First-principles data

With revM11, we obtain for Al4GaInSb4P2 (space group Cm, no. 8) a calculated bandgap of 5.54 eV.

With HSE06, we obtain for SnAg2Ni5 (space group I4/mmm, no. 139) a calculated bandgap of 0.00 eV.

Calculations on Mo2IrCo (space group P4/mmm) with HSE06 yield a calculated bandgap of 0.00 eV.

Calculations on Co6PtIrSi4 (space group Pm, no. 6) ((001) biaxial strain, ε = -1%) with PBEsol yield a calculated bandgap of 0.00 eV.

With HSE06, we obtain for ScY3O6 (space group R-3, no. 148) (under 16 GPa pressure) a calculated bandgap of 6.70 eV.

With PBEsol, we obtain for Fe3GaN (space group Cmcm) (+1.5% biaxial strain in the (001) plane) a calculated bandgap of 0.00 eV.

Calculations on C5H8F4N2O (space group C2/c) (+1.5% biaxial strain in the (001) plane) with rVV10 yield a calculated bandgap of 3.61 eV.

Calculations on PtCoTi2Si2 (space group R3m, no. 160) (keeping the Ti2CoNiSi2 lattice) with HSE06 yield a calculated bandgap of 0.00 eV.

Calculations on C8H6N2O2S4 (space group P-1) (at 0.5 GPa) with rVV10 (remark: doubtful: the cell isn't fully relaxed) yield a calculated bandgap of 0.97 eV.

Calculations on Pb2Hg2MgSe5 (space group I-4m2, no. 119) with GW (G₀W₀@PBEsol) yield a calculated bandgap of 1.25 eV.

With DD-r2SCANH, we obtain for TaLaBa2O6 (space group C2/m, no. 12) a calculated bandgap of 5.87 eV.

In the lab, TaGaO4 (P2/c) shows a band gap of 4.61 eV (powder, diffuse reflectance). With r²SCAN, we obtain for TaGaO4 (space group P-42_1m, no. 113) a calculated bandgap of 2.95 eV.

Calculations on Ti7Co (space group Im-3m) with HSE06 yield a calculated bandgap of 0.00 eV.

With HSE06, we obtain for CuCN2 (space group P6_3/mmc, no. 194) a calculated bandgap of 0.00 eV.

With MS2, we obtain for AlAsO4 (space group C2221) a calculated bandgap of 4.48 eV.

Calculations on Ga4Y5 (space group C2/m, no. 12) with r²SCAN yield a calculated bandgap of 0.00 eV.

Calculations on NiFeSi (space group P6_3/mmc, no. 194) with rev-vdW-DF2 yield a calculated bandgap of 0.00 eV.

Calculations on NiAgPt2Si4 (space group Pm, no. 6) ((001) biaxial strain, ε = +3%) with LDA yield a calculated bandgap of 0.00 eV.

Calculations on Al9NiRu2Ta4 (space group P4mm, no. 99) ((001) biaxial strain, ε = -3%) with MGGAC yield a calculated bandgap of 0.00 eV.

Calculations on CoPt2Cu3 (space group Pmmm) (+1.5% biaxial strain in the (001) plane) with HSE06 yield a calculated bandgap of 0.00 eV.

Calculations on Al3B4N7 (space group R3m) (+1% uniaxial strain along [11-20]) with LAK yield a calculated bandgap of 4.07 eV.

With PBEsol+D3(BJ), we obtain for NpSi3 (space group P4/mmm) (+0.8% biaxial strain in the (001) plane) a calculated bandgap of 0.00 eV.

With WC, we obtain for cubic CaSiO3 perovskite a calculated bandgap of 3.67 eV.

Calculations on SnInIrCa (space group Cmc2_1, no. 36) (under 2 GPa pressure) with HISS yield a calculated bandgap of 0.00 eV.